Computed values

* spinel Ni₂GeO₄: r2SCAN+U theoretical density 6.03 g cm⁻³, E_hull (compound itself excluded from the hull) -49 meV per atom
* cubic Cs₂NaSbCl₆: HSE06 calculated minimum direct band gap 4.07 eV
* Nd3Rh3Si in C2/m: isotropic Eliashberg theory in PBEsol isotropic Eliashberg Tc 0.6 K
* Cu₂HgSiTe₃Se in Cm: r2SCAN+rVV10 magnetic moment 0.00 μB per atom
* SrWN₃ in P2₁/c: r2SCAN r2SCAN high-frequency relative permittivity 7.30
* scheelite SrWO₄: r2SCANh calculated bandgap energy 5.90 eV
* NiSiO3 in C2/c, (110) surface: r2SCAN+U γ_surf 1.07 J m⁻²
* CrPt₆Al in P4/mmm: r2SCAN theoretical density 17.54 g cm⁻³, E_hull (compound itself excluded from the hull) 17 meV per atom, atomisation energy per atom 5.66 eV/atom, total density of states (TDOS) at EF 1.08 per eV per atom
* TlScCr₂O₈ in P3̄m1: r2SCAN+U shear modulus G 20 GPa, modulus of elasticity 52 GPa
* La₄Ga₆O₁₅ in Ima2: DD-r2SCANH with spin-orbit coupling calculated bandgap energy 5.90 eV
* ZrGe₂O₆ in P4₂/mnm: HSE06 calculated minimum direct band gap 4.46 eV
* Fe₂NiB in I4̄: r2SCAN atomic volume 9.7 A^3/atom
* calcite-type InBO₃ in R3̄c: HSE06 phonon thermal conductivity along a at room temperature from the BTE with HSE06 force constants 15.93 W/m-K, HSE06-BTE κl ∥ b at room temperature 15.93 W/m-K, c-axis κl at room temperature obtained by solving the BTE at the HSE06 level 16.15 W/m-K, κ-weighted median phonon MFP (HSE06, BTE, 300 K) 51.9 nm, mean lattice contribution to the thermal conductivity at room temperature with all elements monoisotopic (Boltzmann equation, HSE06) 16.17 W/m-K, relative contribution of four-phonon processes to the scattering of heat-carrying modes at room temperature, from the Boltzmann transport equation with HSE06 4.5 %
* VS₃ in P2₁/m: r2SCAN+rVV10 magnetic moment 0.00 μB per atom
* (123̄2)-oriented GaAl₇O₁₂ surface in R3̄: r2SCAN γ_surf 1.90 J m⁻²
* Ca₂Ni₃O₈ in C2/m: r2SCAN+U calculated minimum direct band gap 1.44 eV
* Tl2Te3 in Cc: r2SCAN heat of formation -0.20 eV/atom [measured: Tl2Te3 (C2/c): formation enthalpy = -90.2 kJ/mol (at 298 K, by electromotive force measurements)]
* YRu2Al10 in Cmcm: G0W0@r2SCAN G0W0 electron lifetime at 2 eV 12.8 fs, electron λ_inel (2 eV, G₀W₀) 4.0 nm, electron λ_inel (5 eV, G₀W₀) 0.9 nm, G0W0 quasiparticle lifetime of holes 2 eV below the Fermi level 9.4 fs, inelastic mean free path (IMFP) of 2 eV holes from G₀W₀ 2.32 nm
* Bi₂OS₂ in P4/nmm, temperature: 300, carriers: electrons, doping: 19: strained cells' stresses (r2SCAN+rVV10) input longitudinal modulus for the AMSET calculation 113 GPa
* ZrTa₂O₇ in Pa3̄: HSE06 calculated minimum direct band gap 5.61 eV, theoretical density 4.75 g cm⁻³, E_hull (compound itself excluded from the hull) 80 meV per atom
* Sc2C in P-3m1: LDA atomic volume 17.0 A^3/atom
* Sc₄CoNi₂ in R3̄m: revTPSS atomic volume 17.0 A^3/atom
* (101)-oriented γ-S₃O₉ surface: r2SCAN+rVV10 γ_surf 0.13 J m⁻²
* Cd₄ZnSe₅ in I4̄, temperature: 900, bands: hse06, carriers: electrons, doping: 19: AMSET without the carriers' screening of phonons (r2SCAN's bands fitted to HSE06's, with spin-orbit coupling) μe (AMSET, 900 K) 95 cm2/V·s, AMSET-calculated n-type mobility at 900 K along the axis with the second-highest mobility 95 cm2/V·s, relative contribution of polar optical phonons to electron scattering in the pure crystal at 900 K 96 %, polar optical phonon scattering rate of electrons in the pure crystal at 900 K 126.0 per ps, AMSET carrier mobility at an n-type doping level of 10¹⁹ cm⁻³ and T = 900 K 79 cm2/V·s, AMSET n-type conductivity at 900 K for n = 10¹⁹ cm⁻³ 127 S/cm
* MnGa₂ in P4/mmm: r2SCAN+rVV10 magnetic moment 0.00 μB per atom
* MnCo₃Ga₄ in I4/mmm: r2SCAN magnetic moment 0.00 μB per atom
* Ca₂CdN₂ in I4/mmm: r2SCAN band gap temperature coefficient near 300 K at fixed lattice (r2SCAN phonons) -0.177 meV/K
* Tb₂Ni₂Zn in Immm: r2SCAN shear modulus G 34 GPa, modulus of elasticity 90 GPa
* (010)-oriented Ca₃PdSi₃ surface in Cmcm: r2SCAN work function Φ 2.12 eV
* InAl₇Sb₈ in F4̄3m: r2SCAN+rVV10 largest eigenvalue of κ_lat (r2SCAN, phonon BTE, T = 300 K) 27.04 W/m-K, ΔκL/κL from natural to isotopically pure composition (r2SCAN+vdW, 300 K) 1.9 %
* Ca₄TeSe₃ in R3m: Slack's formula on r2SCAN+rVV10's elastic constants κL (Slack, 300 K) 0.061 W/m-K
* GaBr in Cmcm: r2SCAN+rVV10 atomic volume 26.4 A^3/atom